monoclinic LaTlS$_2$ in P2/m, #10 (P2/m ordering, 67% unlike pairs) was studied in HSE06, where its calculated band gap equals 0.0 eV.
orthorhombic LaTiNO$_2$ in Pmma, #51 was studied in HSE06, where its calculated band gap equals 1.8 eV.
trigonal TiWS$_2$Se$_2$ in P$\bar{3}$m1, #164 ((0001)-plane biaxial strain: -0.5%) was studied in HSE06+D3(BJ), where its calculated band gap equals 0.0 eV.
tetragonal Pd$_6$BiTe$_2$ in I4mm, #107 was studied in PBEsol, where its calculated band gap equals 0.0 eV.
orthorhombic Ta$_7$In in Cmmm, #65 was studied in HSE06, where its calculated band gap equals 0.0 eV.
Within HSE03, a sheet of CuCl2 (+2.4% uniaxial strain in its plane, at right angles to a shortest lattice vector) is found to have a calculated band gap of 2.2 eV.
Within HSE06+D3, rhombohedral yttrium oxyiodide in R$\bar{3}$m, #166 is found to have a calculated band gap of 3.2 eV.
Within HSE06, monoclinic La$_2$Sc$_4$Bi$_2$S in Cm, #8 is found to have a calculated band gap of 0.0 eV.
orthorhombic YIrGe$_2$ in Cmcm, #63 (under 3 GPa pressure) was studied in HSEsol, where its calculated band gap equals 0.0 eV.
orthorhombic Cd$_2$GeSe$_4$ in Aem2, #39 was studied in MS1 (remark: doubtful: the gap is so narrow that the bands may be crossed or inverted), where its calculated band gap equals 0.1 eV.
Within GW (G0W0@PBEsol), tetragonal Ca$_2$B$_2$SiO$_7$ in P$\bar{4}$2$_1$m, #113 (+2% axial strain along [100] at fixed cross-section) is found to have a calculated band gap of 8.1 eV.
Within HSE06, orthorhombic Fe$_7$Co in Pmmm, #47 (cell parameters taken from Fe$_7$Pt) is found to have a calculated band gap of 0.0 eV.
Within LDA, Yb4Bi2O in I4/mmm is found to have a calculated band gap of 0.0 eV.
Within optB88-vdW, Ag4Co in Ibam (+1.5% uniaxial strain along [100], other dimensions held) is found to have a calculated band gap of 0.0 eV.
As measured, Sn2TiO4 (P42/mbc) has an optical gap of 1.5 eV (roughly, the onset of the photovoltage, at an unstated temperature, by surface photovoltage spectroscopy, on a powder). Within PBEsol, tetragonal Sn$_2$TiO$_4$ in P4$_2$/mbc, #135 (-1.5% uniaxial deformation along [110]) is found to have a calculated band gap of 1.0 eV.
Pt4S3Se3Te2 in Cm (+1.8% shear strain between [100] and [010]) was studied in LDA, where its calculated band gap equals 0.0 eV.
Within PBEsol+DMFT, Co3Ga in Pm-3m is found to have a calculated band gap of 0.0 eV.
In experiments on unstrained Y2O3 (Ia-3), the band gap is 5.6 eV (approximate). hexagonal yttrium oxide in P$\bar{3}$m1, #164 (-3.6% axial strain along [1$\bar{1}$00] at fixed cross-section) was studied in HSE06, where its calculated band gap equals 5.9 eV.
Within r2SCAN, hexagonal Ta$_6$FeAlGa in P$\bar{6}$, #174 (+1% axial strain along [0001] at fixed cross-section) is found to have a calculated band gap of 0.0 eV.
Within PBEsol, hexagonal PtNi$_3$Ge$_2$ in P$\bar{6}$m2, #187 is found to have a calculated band gap of 0.0 eV.
Within HSE06, tetragonal Sr$_4$CdS$_5$ in I4/m, #87 is found to have a calculated band gap of 3.2 eV.
rhombohedral SrBiFeTiO$_6$ in R3, #146 was studied in optB88-vdW+U (remark: not the ground state), where its calculated band gap equals 2.1 eV.
Within r2SCAN, monoclinic K$_2$CAs$_2$ in C2/m, #12 is found to have a calculated band gap of 1.6 eV.
Within HSE06, trigonal Cd$_2$SnSSe$_2$ in P$\bar{3}$m1, #164 (remark: doubtful) is found to have a calculated band gap of 0.2 eV.